Simulation summary

According to PBE+D3(BJ), AlBP2 [Amm2] has a N(E) within ~0.4 eV of EF of 0.080 states/eV per atom. According to DFT-PBE, hexagonal Ir6LaLuB4 [P6/mmm] (under uniaxial strain of +3% in the [0001] direction) has an average lateral strain of -0.780 %. At the DFT-PBEsol level, chalcopyrite magnesium silicon nitride [I-42d] (under uniaxial strain of +1% in the [001] direction) shows a theoretical energy band gap of 3.36 eV. In the lab, unstrained MgSiN2 (wurtzite-type superstructure, orthorhombic, Pna21) shows a band gap of 5.6 eV (powder, X-ray absorption and emission spectroscopy). At the DFT (LDA) level, cubic SbO [Pm-3m] shows a volume of 16.0 Å³/atom. At the DFT-PBEsol level, tetragonal AlPbS2F [P4/mmm] shows a bulk modulus of 94 GPa. According to DFT-PBEsol, cubic magnesium plumbide [Fm-3m] (under 8 GPa) has a volume of 22.8 Å³/atom. In the lab, Mg2Pb (Fm-3m) at ambient pressure shows a volume of 26.38 Å³/atom (293 K, diffraction). At the PBE+D3(BJ) level, γ-indium monoselenide (under uniaxial strain of +1% in the [0001] direction) shows an average lateral strain of -0.147 %. At the PET-OMAD-S (machine-learned potential) level, trigonal MoZr2N3 [P-3m1] shows a bulk modulus of 266 GPa. At the DFT-PBE level, a 2D form of SbBiSe2Te shows a theoretical Eg^dir of 1.218 eV. According to DFT-PBEsol, monoclinic GeSiO4 [P2] (remark: without LO-TO splitting) has a top zone-centre optical mode of 1090 cm⁻¹. According to DFT-PBEsol, trigonal Zn2SeTe [P3m1] has a softest optical mode frequency at q = 0 (negative if unstable) of 43.27 cm⁻¹. At the rSCAN level, monoclinic SnSiO4 [C2] (remark: doubtful) shows a reciprocal of the direction-averaged inverse hole effective mass of 6.914 m0. According to Stillinger-Weber (force field), wurtzite zinc selenide [P63mc] ((10-10) in-plane biaxial strain of -1.2%) has an E(ε) − E(0) of 2.181 meV atom⁻¹ and a ⟨σ∥⟩ (tension positive) of -1.300 GPa. At the RPBE level, K3NaCu4Mo4N8 [I-4m2] shows a N(E) within ~0.4 eV of EF of 0.574 states/eV per atom. According to DFT-PBEsol, cubic SnPd2Li [Fm-3m] has a lattice parameter a of 6.253 Å, a ρ_calc of 9.197 g/cm3 and an average distance from each atom to its closest neighbor of 2.708 Å. In experiments on it, a = 6.26 Å (cubic, X-ray diffraction). According to DFT-PBEsol, orthorhombic Fe2MoB4 [Immm] has a volume of 8.1 Å³/atom. As measured, Fe2MoB4 (Immm) has a volume of 8.47 Å³/atom (diffraction). According to PBE+D3(BJ), CdI2-type tin diselenide has a bulk modulus of 34 GPa. At the DFT-PBEsol level, monoclinic Zr2CN [Pm] shows a formation energy of -1.33 eV atom⁻¹. According to DFT (r2SCAN), B2 cobalt aluminide (remark: without LO-TO splitting) has a top zone-centre optical mode of 350 cm⁻¹. At the DFT-PBE level, tetragonal HgCu2SiS4 [I-4] shows an average electron effective mass of 0.14 m0. According to DFT-PBE, orthorhombic NiFeB2 [Pmn21] has a longest B bond length in the first coordination shell of 2.196 Å. According to PW91, InGaSeTe [P42/mcm] (remark: doubtful: it includes the strain energy of another functional's geometry) has a formation energy of -0.42 eV atom⁻¹. According to DFT-PBE, monoclinic V2AgLiCs4O8 [Cm] has a theoretical energy band gap of 3.15 eV. According to DFT (r2SCAN), La2BiAl3O9 [P-3m1] has a theoretical energy band gap of 3.47 eV. According to DFT-PBE, hexagonal Ni2Pd2GeSi [P-6] has a lattice parameter a of 6.250 Å, a cell parameter along the c axis of 7.067 Å, a ρ_calc of 8.980 g/cm3, an average distance from each atom to its closest neighbor of 2.401 Å, a shortest Ge nearest-neighbour distance of 2.387 Å and a longest Ge bond length in the first coordination shell of 2.673 Å. At the DFT (r2SCAN) level, rhombohedral Re2MnSr4O12 [R3m] shows a largest local magnetic moment (spin contribution) of 4.200 Bohr magnetons. According to MACE-MPA-0 (machine-learned potential), tetragonal PbGe7 [I-42m] has an arithmetic mean of the Voigt and Reuss shear moduli of 28.42 GPa, a Hill-averaged Young's modulus of 73.21 GPa, a c11 of 82.59 GPa, a c12 of 44.26 GPa, a c13 of 45.32 GPa and a c33 of 83.10 GPa. According to WC, a 2D form of SnHf2S5Se (remark: doubtful) has an electron affinity (EA) of 5.67 eV. At the DFT-PBE level, hexagonal Ta2CN [P-6m2] (ε = +2.4% along [0001], all other strain components zero) shows an average distance from each atom to its closest neighbor of 2.270 Å, a shortest C nearest-neighbour distance of 2.263 Å and a longest C bond length in the first coordination shell of 2.263 Å. At the DFT-PBE level, SnSi3O8 [Fmm2] (at 1 GPa) shows a lattice parameter a of 5.465 Å, a b of 13.07 Å, a cell parameter along the c axis of 13.65 Å, a ρ_calc of 2.255 g/cm3, an average distance from each atom to its closest neighbor of 1.646 Å and a shortest O nearest-neighbour distance of 1.608 Å. At the DFT (r2SCAN) level, nitratine (NaNO3) [R-3c] (remark: doubtful) shows a cell parameter along the c axis of 16.24 Å. Experimentally, it has a = 5.07, c = 16.822 Å. According to DFT-PBEsol, Si2N2O [Cmc21] (+1.2% biaxial strain in the (010) plane) (remark: without LO-TO splitting) has a top zone-centre optical mode of 1039 cm⁻¹.